Calculations on CoB [Pnma] with PET-OMAD-S (machine-learned potential) yield a volume of 7.5 Å³/atom. In the lab, it shows a volume of 7.86 Å³/atom (diffraction).
With DFT-PBE, we obtain for 3C-carborundum [F-43m] (under an applied pressure of 5 GPa) a volume of 10.2 Å³/atom. Measurements on SiC (F-43m) at ambient pressure find a volume of 10.35 Å³/atom (diffraction).
With optB88-vdW, we obtain for calcium dicarbide-I [I4/mmm] a volume of 15.9 Å³/atom. In the lab, CaC2 (P-1) shows a volume of 16.32 Å³/atom (diffraction).
With PET-OMAD-S (machine-learned potential), we obtain for NaCl-type lithium bromide a volume of 19.8 Å³/atom. Measurements on it find a volume of 20.81 Å³/atom (diffraction).
Calculations on B2 RuGa [Pm-3m] (under biaxial strain of -1% in the (110) plane) with DFT (LDA) yield a volume of 13.0 Å³/atom. Measurements on unstrained RuGa (Pm-3m) find a volume of 13.64 Å³/atom (diffraction).
With DFT-PBE, we obtain for L12 TiPt<sub>3</sub> [Pm-3m] a volume of 15.4 Å³/atom. Experiment gives it a volume of 14.80 Å³/atom (diffraction).
With DFT-r2SCAN, we obtain for β-tin elemental silicon [I4<sub>1</sub>/amd] a volume of 15.3 Å³/atom. When Si (Fd-3m) is measured, the volume is 20.02 Å³/atom (diffraction).
With BLYP, we obtain for TaP [I41md] a volume of 16.6 Å³/atom.
Calculations on half-Heusler TiNiSi with PET-OMat-S (machine-learned potential) yield a volume of 14.5 Å³/atom. In experiments on TiNiSi (Pnma), the volume is 13.19 Å³/atom (diffraction).
With DFT-PBEsol, we obtain for Sr<sub>2</sub>InTaO<sub>6</sub> [I4/m] a volume of 13.3 Å³/atom. In the lab, it shows a volume of 13.68 Å³/atom (diffraction).
With SCAN, we obtain for ordered Mg<sub>0.75</sub>Zn<sub>0.25</sub>O [Pm-3m] a volume of 9.4 Å³/atom.
With DFT-PBEsol, we obtain for cubic ceric oxide (uniaxial strain ε = +1% along [111]) a volume of 13.1 Å³/atom. Measurements on unstrained CeO2 (Fm-3m) find a volume of 13.18 Å³/atom (298 K, diffraction).
Calculations on RuAl (ruthenium monoaluminide) [P-6m2] with DFT-PBEsol yield a volume of 13.7 Å³/atom. In experiments on RuAl (Pm-3m), the volume is 13.39 Å³/atom (diffraction).
With PET-OMAD-S (machine-learned potential), we obtain for NbV<sub>3</sub>Fe<sub>4</sub>Sb<sub>4</sub> [P-43m] a volume of 16.0 Å³/atom.
Calculations on rock salt lithium iodide (under an applied pressure of 1 GPa) with DFT-r2SCAN yield a volume of 25.9 Å³/atom. In the lab, LiI (Fm-3m) at ambient pressure shows a volume of 27.00 Å³/atom (diffraction).
Calculations on InTe (indium(II) telluride) [Fm-3m] with DFT-r2SCAN yield a volume of 30.2 Å³/atom. Measurements on it find a volume of 29.22 Å³/atom (diffraction).
With DFT-r2SCAN, we obtain for Mg3Sb2 [P-3m1] (-1% uniaxial strain along [11-20]) a volume of 26.1 Å³/atom. Experiment gives unstrained Mg3Sb2 (P-3m1) a volume of 26.18 Å³/atom (diffraction).
Calculations on HfWAlC [P-6m2] with DFT-PBE yield a volume of 14.9 Å³/atom.
With Stillinger-Weber (force field), we obtain for Hg2ZnTe3 [I-4m2] a volume of 31.8 Å³/atom.
Calculations on ordered In<sub>0.5</sub>Ga<sub>0.5</sub>N [P-4m2] (uniaxial strain ε = -1.2% along [001]) with GFN1-xTB (tight binding) yield a volume of 14.8 Å³/atom.
Calculations on CsCl-type ScAg with DFT-PBE yield a volume of 20.3 Å³/atom. In experiments on it, the volume is 19.86 Å³/atom (diffraction).
With revTPSS, we obtain for NaCl-type barium monosulfide (under biaxial strain of -1.6% in the (110) plane) a volume of 32.3 Å³/atom. Measurements on unstrained BaS (Fm-3m) find a volume of 32.58 Å³/atom (diffraction).
With DFT (LDA), we obtain for alpha-elemental tin [Fd-3m] (under biaxial strain of -3% in the (001) plane) a volume of 33.3 Å³/atom. Experimentally, unstrained Sn (Fd-3m) has a volume of 34.19 Å³/atom (diffraction).
Calculations on Mo<sub>3</sub>Cu [Pm-3m] with DFT-PBEsol yield a volume of 14.3 Å³/atom.
With DFT-PBEsol, we obtain for Hf2CN [P4/mmm] a volume of 11.8 Å³/atom.
Calculations on Li8Se3S [Pm-3m] with PET-OMAD-S (machine-learned potential) yield a volume of 16.9 Å³/atom.
With MS2, we obtain for Heusler ScPd<sub>2</sub>Al [Fm-3m] a volume of 15.9 Å³/atom.
With DFT (LDA), we obtain for PdCdF<sub>6</sub> [R-3] a volume of 12.5 Å³/atom. As measured, it has a volume of 13.40 Å³/atom (diffraction).
Calculations on cubic boron monoarsenide with PBE+D3(BJ) yield a volume of 13.6 Å³/atom. Experimentally, BAs (F-43m) has a volume of 13.63 Å³/atom (diffraction).
Calculations on rock salt caesium chloride [Fm-3m] with DFT (LDA) yield a volume of 38.1 Å³/atom. In experiments on it, the volume is 43.24 Å³/atom (diffraction).
Calculations on ordered AlP<sub>0.5</sub>As<sub>0.5</sub> [P-4m2] (under biaxial strain of +1% in the (001) plane) with DFT-PBEsol yield a volume of 21.8 Å³/atom.
With PET-MAD-S 1.6 (machine-learned potential), we obtain for TaNi2 [I4/mmm] (-1% uniaxial strain along [110]) a volume of 12.8 Å³/atom. Experimentally, unstrained TaNi2 (I4/mmm) has a volume of 13.23 Å³/atom (diffraction).